First-principles data

O2 Pb1 Sn1, two-dimensional structure, +4% in-plane biaxial strain by PBE -> min. optical phonon freq. at Γ (imag. as negative) 79.30 cm-1
Ge2 Hf1 O8 Zr1 (P422), -2.4% biaxial strain parallel to (001) by PET-OMAD-S (machine-learned potential) -> elastic strain energy 16.92 meV atom⁻¹, half-trace of the in-plane stress tensor (compression negative) -11.44 GPa
cubic strontium stannate by PBE -> bulk modulus K 142 GPa
ordered Sn<sub>1.5</sub>Ge<sub>1.5</sub>N<sub>4</sub> (C2) by r2SCAN -> V/N 13.0 Å³/atom
quartz-type germanium dioxide by HSE03 -> calculated E<sub>gap</sub> 4.81 eV [experimental value: band gap 6.6 eV (hexagonal, quartz type)]
Ge1 O4 Ti1 (Cmmm) by rigid-ion Morse (force field) -> V/N 9.9 Å³/atom
γ-CuTi-type ZrAg, -1.5% biaxial strain parallel to (100) by PET-OMAD-S (machine-learned potential) -> V/N 19.2 Å³/atom [experimental value: unstrained ZrAg (P4/nmm): volume 19.85 Å³/atom (diffraction)]
Mo3 Nb1 Se8 (Pmm2), uniaxial strain ε = +3% along [001] by GFN1-xTB (tight binding) (remark: doubtful: it relaxed to a cell whose proportions differ from the given one's by over 8%) -> V/N 19.6 Å³/atom